crystal	symmetry	case	method	volume [Å³/atom]	experiment
ZnGaAlO4	Imma, No. 74	(001) biaxial strain, ε = +2.4%	SevenNet-l3i5 (machine-learned potential)	10.5	-
layered LiCoO2	R-3m, No. 166	(11-20) biaxial strain, ε = -1.5%	PET-MAD-S 1.6 (machine-learned potential)	7.8	unstrained LiCoO2 (R-3m): volume = 8.04 Å³/atom (298 K, diffraction)
In4Al2P3Sb3	P3m1, No. 156	+0.75% axial strain in the [0001] direction	DFT (r2SCAN)	28.6	-
In3GaAl2N6	P3m1, No. 156	+1.6% axial strain in the [11-20] direction	PET-OMat-S (machine-learned potential)	13.6	-